DFT results

r²SCAN predicts that Cs2ZrSe3 (Cmcm) has a ΔHf of -1.64 eV/atom.
r²SCAN gives NiPt3Si4 (Pm) a ΔHf of -0.64 eV/atom.
r²SCAN gives CaRhO3 (Cmcm) a ΔHf of -1.92 eV/atom.
r²SCAN predicts that Hf3W2MoB4 (Amm2) has a ΔHf of -0.60 eV/atom.
r²SCAN predicts that CsZnPO4 (Pna21) has a ΔHf of -2.31 eV/atom.
r²SCAN gives ordered AgIn0.5Al0.5O2 (P-3m1) a ΔHf of -1.62 eV/atom.
r²SCAN predicts that InZr2Te4 (C2/m) has a ΔHf of -0.88 eV/atom.
r2SCAN+rVV10 predicts that Sc4Sb3Se (Cmmm) has a ΔHf of -1.31 eV/atom.
r²SCAN gives Ti3Ta2C4 (P-3m1) a ΔHf of -0.91 eV/atom.
r²SCAN predicts that Ti6ON (P-31c) has a ΔHf of -1.30 eV/atom.
r²SCAN gives AuPb3 (I-42m) a ΔHf of -0.07 eV/atom. As measured, AuPb3 (I-42m) has a formation enthalpy of -6.399 kJ/mol (298 K, drop solution calorimetry in liquid lead).
r2SCAN+rVV10 predicts that NiAs-type MgTe has a ΔHf of -1.01 eV/atom. As measured, MgTe (wurtzite (B4), P63mc) has a formation enthalpy of -208 kJ/mol (298 K).